Formula & Space group & Method & Remark & Result & measured \\
\hline
RaCuN & P42/mmc & r2SCAN+rVV10 & - & E$_{form}$ -0.26 eV atom⁻¹ & - \\
rhombohedral AcSBr & R$\bar{3}$m & r²SCAN & - & average volume per atom 32.3 Å^3/atom & - \\
monoclinic Ti$_{3}$Nb$_{2}$Ge$_{3}$ & C2/m & r²SCAN & - & D$_{calc}$ 6.92 g/cm3; cohesive energy 5.47 eV atom⁻¹; N(E$_{F}$) 0.52 per eV per atom & - \\
rhombohedral Sc$_{6}$WO$_{12}$ & R$\bar{3}$ & r²SCAN & - & average volume per atom 11.3 Å^3/atom & volume = 11.66 Å³/atom (diffraction) \\
Al displaced from its lattice site in GaSb at +0.3% strain & - & VASP (LDA) & - & energy barrier to the displaced atom's return 0.304 eV; relaxation volume Ω$_{rel}$ of the pair -9.19 Å³ & - \\
AlN: AlN with 1 C and 2 O added, and 2 N removed, in charge state −2, structure 2ec5ff & - & our DFT code (PBEsol) & - & energy change from the start -1.70 eV & - \\
tetragonal Pr$_{2}$O$_{2}$Te & I4/mmm & r²SCAN & 4f moments left out & magnetic moment 0.00 Bohr magnetons per atom & - \\
orthorhombic TlHgCl$_{3}$ & Pnma & r2SCAN+rVV10 & - & E$_{form}$ -1.02 eV atom⁻¹ & - \\